Compound; Space group; System; Theory; Remark; Result; observed
monoclinic Cd4Hg2TeSSe4; Cm; -; r2SCAN+D3(BJ); -; V/N 29.0 Å^3/atom; -
rhombohedral AlCdPSe; R3m; in the CdAlAsSe lattice; M06-2X; -; computed band gap 4.27 eV; -
hexagonal Fe6SiGe2; P-62m; -; r2SCAN; -; V/N 12.2 Å^3/atom; -
tetragonal Al2ZnMo; I-4m2; -; HISS; without LO-TO splitting; maximum zone-center phonon frequency (no LO-TO splitting) 370 cm⁻¹; -
K2NaLiZn2Se4; C222; -; r2SCAN; -; heat of formation -1.15 eV per atom; -
tetragonal copper monoxide (CuO); P42/mmc; -; vdW-DF; -; V/N 11.8 Å^3/atom; CuO (C2/c): volume = 9.85 Å³/atom (diffraction)
tetragonal ZnRh2Co; P4/mmm; -; r2SCAN; -; bulk modulus K 209 GPa; -
rhombohedral GaBiF6; R-3; -0.5% equibiaxial strain in (11-20); PBE0+SOC; without LO-TO splitting; maximum zone-center phonon frequency (no LO-TO splitting) 602 cm⁻¹; -
triclinic In2AgLiSe3S; P1; -; HSE06; -; average distance between Se and its 4 nearest neighbours 2.610 Å; -
monoclinic Sn2PbMgTe4; P2/m; +4.5% equibiaxial strain in (001); r2SCAN; -; "longest Pb bond length in the first coordination shell 3.248 Å; (001) out-of-plane strain -4.352 %"; -
Hg3Zn3Se2S2Te2; Cm; -; r2SCAN; -; "direction-averaged hole mass m_h (harmonic mean) 0.136 m_0; largest normal-mode wavenumber at the simulation cell's Brillouin-zone center 290.5 cm⁻¹; energy relative to the composition-weighted average of Hg3Zn3Se4Te2 and Hg3Zn3S4Te2 in their Cm forms -6.766 meV/atom"; -
cubic TaSi; P213; -; r2SCAN; -; V/N 15.8 Å^3/atom; -